Calculated properties

Formula & Space group & System & Theory & Remark & Result & measured \\
\hline
niobium rhodium tin antimonide (Nb$_4$Rh$_4$Sn$_3$Sb) & P-43m & - & MACE-MPA-0 (machine-learned potential) & without LO-TO splitting & highest Γ-point phonon frequency 217 cm⁻¹ & - \\
Al$_3$NP$_2$ & P3m1 & (0001) plane strained biaxially by -3% & DFT-PBEsol & - & energy relative to the unstrained structure 19.93 meV/atom; average in-plane normal stress (+ tensile, − compressive) -6.591 GPa & - \\
FeSb2 & I4/mcm & on the lattice of FeBi2 & DFT-r2SCAN & - & electronic DOS in a window of about ±0.2 eV centered on the Fermi energy 0.564 states/eV per atom; spin polarisation of the electronic states near the Fermi level -25.64 %; largest atomic spin magnetic moment 3.126 μ_B & - \\
Mg-La-Cu-Ga compound MgLaCuGa$_2$ & I-4m2 & - & AM05 & - & theoretical E$_{gap}$ 0.00 eV & - \\
ZrPtIn & P-62m & - & DFT-r2SCAN & without LO-TO splitting & highest Γ-point phonon frequency 206 cm⁻¹ & - \\
magnesium mercury selenide (MgHgSe$_2$) & P2$_1$/m & - & evGW0@r2SCAN & - & theoretical minimum direct energy gap 1.605 eV & - \\
Al$_2$BP$_3$ & P3m1 & - & DFT-HSE06 & - & theoretical minimum direct energy gap 2.121 eV & - \\
ZB gallium arsenide & - & uniaxially strained by +3.6% along [111] & GFN1-xTB (tight binding) & - & lowest zone-center optical phonon frequency (negative if imaginary) 192.5 cm⁻¹ & - \\
TaSbO$_5$ & P4/nmm & - & DFT-PBEsol & without LO-TO splitting & highest Γ-point phonon frequency 908 cm⁻¹ & - \\
Ba-Ca-Au-Bi compound BaCaAu$_2$Bi$_2$ & P-3m1 & - & DFT-HSE06 & - & C$_{44}$ 20.59 GPa; Voigt-Reuss-Hill Poisson ratio ν$_{VRH}$ 0.264; longitudinal acoustic velocity (polycrystalline average) 2.898 km s⁻¹; shear sound speed (polycrystalline) 1.641 km s⁻¹; Debye characteristic temperature from elastic data 175.3 K & - \\
GaAl2BP4 & Pmm2 & - & DFT-PBEsol & - & theoretical E$_{gap}$ 0.78 eV & - \\
InScGe$_2$O$_7$ & C2 & lattice parameters set to YScGe$_2$O$_7$ values & r2SCAN+D3(BJ) & - & orientationally averaged electronic relative permittivity ε$_r$,∞ 3.634; static refractive index n(0) averaged over directions 1.906 & - \\
KB$_2$AsO$_6$ & R-3 & - & SevenNet-l3i5 (machine-learned potential) & - & compression modulus 66 GPa & - \\
Nb$_4$VCrC$_2$N$_4$ & Cm & (100) plane strained biaxially by +1.5% & r2SCAN+SOC & - & cell volume per atom 10.4 Å³/atom & - \\
Mg-Y-Au-Cu compound MgYAuCu & F-43m & - & HSE03 & - & theoretical E$_{gap}$ 0.00 eV & - \\
rubidium sodium gold oxide (Rb$_2$NaAuO) & P4/mmm & lattice parameters set to K$_2$NaAuO values & DFT-HSE06 & - & theoretical E$_{gap}$ 1.44 eV & - \\
alpha-copper indium diselenide & - & - & B1WC & - & cell volume per atom 24.0 Å³/atom & volume 24.24 Å³/atom (diffraction) \\
TaMo8 & I4/mmm & at 4.5 GPa & DFT-HSE06 & - & theoretical E$_{gap}$ 0.00 eV & - \\
copper(I) tetracyanoborate & P-43m & -2.4% equibiaxial strain in (001), other strain components zero & DFT (LDA) & - & orientationally averaged electronic relative permittivity ε$_r$,∞ 3.290; static refractive index n(0) averaged over directions 1.814; optical anisotropy Δn (n$_e$ − n$_o$) 0.019 & - \\
Ca-Mg-La compound CaMg$_6$La & P-6m2 & - & WC & - & electronic DOS in a window of about ±0.2 eV centered on the Fermi energy 0.883 states/eV per atom & - \\
NaLiZnTe2 & P3m1 & - & DFT-PBEsol & doubtful & static k value 12.2 & - \\
lutetium indium tin oxide (Lu$_2$InSn$_3$O$_6$) & C2/m & - & DFT (LDA) & doubtful: it includes the strain energy of another functional's geometry & E$_f$ -2.33 eV per atom & - \\
CsRbCdSnCl6 & R3 & - & r2SCAN+rVV10 & - & theoretical minimum direct energy gap 2.964 eV & - \\
yttrium molybdenum oxide (Y$_6$MoO$_{12}$) & R-3 & uniaxially strained by -3% along [11-20] & PET-MAD-S 1.6 (machine-learned potential) & - & cell volume per atom 13.3 Å³/atom & - \\